Calculated properties

Q: What does PBEsol give for ordered Zr<sub>0.5</sub>Ti<sub>0.5</sub>O<sub>2</sub> (Cm, #8) (+1% biaxial strain in the (001) plane)?
A: The average volume per atom is 13 Å³ per atom.

Task: estimate the LDA result for MoP (P63/mmc).
Answer: average volume per atom 14 Å³ per atom
When MoP (P-6m2) is measured, the volume is 14.35 Å³/atom (diffraction).

Task: estimate the PBE+D3 result for CsHgBr<sub>3</sub> (I4/mcm, #140) (at 0.5 GPa) (remark: doubtful).
Answer: average volume per atom 35 Å³ per atom
Experiment gives CsHgBr3 (P32) at ambient pressure a volume of 37.04 Å³/atom (296 K, diffraction).

Q: What does PBE+D3(BJ) give for nevskite (bismuth monoselenide) (+0.5% biaxial strain in the (0001) plane)?
A: The average volume per atom is 29 Å³ per atom.
In experiments on unstrained BiSe (Fm-3m), the volume is 26.87 Å³/atom (diffraction).

Task: estimate the PET-OMat-S (machine-learned potential) result for CrTiWN3 (P-3m1).
Answer: average volume per atom 10 Å³ per atom

Task: estimate the MACE-MPA-0 (machine-learned potential) result for SnMgO<sub>2</sub> (P4/nmm, #129) (remark: doubtful: it relaxed to a cell whose proportions differ from the given one's by over 8%).
Answer: average volume per atom 16 Å³ per atom

Q: What does PBEsol give for FeIr<sub>3</sub>Sn<sub>4</sub> (R3, #146) (remark: not the ground state)?
A: The average volume per atom is 17 Å³ per atom.

Task: estimate the LDA result for ordered Sc<sub>0.5</sub>Ga<sub>0.5</sub>N (C2/m, #12).
Answer: average volume per atom 10 Å³ per atom

Task: estimate the PBE result for Sn2GeSi (P3m1).
Answer: average volume per atom 29 Å³ per atom

Task: estimate the PBEsol result for SrPbHf<sub>2</sub>O<sub>6</sub> (Amm2, #38) (-0.8% uniaxial strain along [010]).
Answer: average volume per atom 14 Å³ per atom

Task: estimate the PBE+D3(BJ) result for TaTi<sub>2</sub>SnSe<sub>8</sub> (P2/m, #10).
Answer: average volume per atom 22 Å³ per atom

Task: estimate the PBE+D3 result for ordered Cd<sub>0.4</sub>Hg<sub>0.4</sub>Zn<sub>0.2</sub>S (Imm2, #44).
Answer: average volume per atom 24 Å³ per atom

Task: estimate the PBE+D3(BJ) result for ordered GaSe<sub>0.5</sub>S<sub>0.5</sub> (P3m1, #156) (+2% uniaxial strain along [1-100]).
Answer: average volume per atom 23 Å³ per atom

Q: What does PBE+D3(BJ) give for ordered In<sub>0.5</sub>Ga<sub>0.5</sub>Te (P6<sub>3</sub>mc, #186)?
A: The average volume per atom is 33 Å³ per atom.

Q: What does PBEsol give for NaAgNb<sub>2</sub>O<sub>6</sub> (R3, #146) (at 2 GPa)?
A: The average volume per atom is 12 Å³ per atom.

Task: estimate the PBEsol result for Nb<sub>6</sub>CoCu (Pm-3, #200).
Answer: average volume per atom 16 Å³ per atom

Task: estimate the PBE+D3(BJ) result for CuGaSSe (P-3m1, #164).
Answer: average volume per atom 20 Å³ per atom

Q: What does PBEsol give for BaCuTiO<sub>4</sub> (I4mm, #107) (at 6 GPa)?
A: The average volume per atom is 12 Å³ per atom.

Task: estimate the LDA result for tantalum ditelluride (P6<sub>3</sub>/mmc, #194).
Answer: average volume per atom 26 Å³ per atom
In experiments on TaTe2 (C2/m), the volume is 26.32 Å³/atom (diffraction).

Task: estimate the LDA result for Co<sub>3</sub>Pt<sub>2</sub>Ni<sub>3</sub> (P-4m2, #115) (-1.6% biaxial strain in the (001) plane).
Answer: average volume per atom 11 Å³ per atom

Q: What does rev-vdW-DF2 give for ScBN<sub>2</sub> (Amm2, #38)?
A: The average volume per atom is 10 Å³ per atom.

Task: estimate the MACE-MPA-0+D3(BJ) (machine-learned potential) result for ordered Al<sub>0.25</sub>Ga<sub>0.75</sub>Sb (P-43m, #215).
Answer: average volume per atom 29 Å³ per atom

Task: estimate the vdW-DF-cx result for MgZn5O6 (Cm) (+1.6% biaxial strain in the (001) plane).
Answer: average volume per atom 12 Å³ per atom

Task: estimate the rigid-ion Morse (force field) result for lithium niobate-type zinc metagermanate.
Answer: average volume per atom 9 Å³ per atom